| compound | space group | case | method | formation energy [eV per atom] | lab value |
|---|---|---|---|---|---|
| TaMoReS6 | P1, no. 1 | - | r2SCAN+rVV10 | -1.02 | - |
| YAM (Y4Al2O9) | - | - | r2SCAN+rVV10 | -3.74 | - |
| TbZrSb | I4/mmm, no. 139 | - | r2SCAN+rVV10 | -0.96 | - |
| ordered Hg0.75Cd0.25Te | P-43m, no. 215 | - | r2SCAN+rVV10 | -0.25 | - |
| Ta2MnAl3 | R-3m | - | r2SCAN+rVV10 | -0.36 | - |
| Al2Sn2O7 | C2/c, no. 15 | - | HSE | -2.22 | - |
| Ti3ReRh2 | P-3m1, no. 164 | - | r²SCAN | -0.74 | - |
| Rh2GeAs | Pmc2_1, no. 26 | - | r²SCAN | -0.60 | - |
| Cu2PdGa | F-43m, no. 216 | - | r2SCAN+rVV10 | -0.27 | - |
| EuBN | Cmcm, no. 63 | - | r²SCAN | -1.08 | - |
| Ba7Sr8VO4(O2)14 | P1, no. 1 | - | r2SCAN0 | -2.05 | - |
| PdIn | Pm-3m | - | GGA-PBEsol | -0.53 | formation enthalpy -122.8 kJ/mol (powder, 320 K, liquid-tin solution calorimetry) |
| Fe3Co6NiGa2 | P-3m1, no. 164 | - | r²SCAN | -0.17 | - |
| AgMg2InS4 | Cm, no. 8 | - | r2SCAN+rVV10 | -1.08 | - |
| Pd3In | Pm-3m, no. 221 | - | r²SCAN | -0.47 | Pd3In (I4/mmm): formation enthalpy -212.6 kJ/mol (powder, 320 K, liquid-tin solution calorimetry) |
| YMoN2 | Pnma, no. 62 | - | GGA-PBEsol | -1.31 | - |
| CeRh2GeSi | I4mm | - | r²SCAN | -1.03 | - |
| Sc2C | R-3m, no. 166 | NSP calculation | r²SCAN | -0.58 | - |
| Cs2Ag2ZrTe4 | C222, no. 21 | - | HSE | -0.95 | - |
| Sr3MnTi2O9 | P4/mmm | - | r²SCAN | -3.17 | - |
| DySeF | P4/nmm, no. 129 | - | HSE06+D3 | -3.20 | - |
| Au2SnSe3 | Cc | - | r2SCAN+rVV10 | -0.13 | - |
| Zn3Ta2O8 | C2/c, no. 15 | - | HSE | -2.32 | - |
| Cs24Cr7O25(TeO3) | P1, no. 1 | - | HSE | -1.66 | - |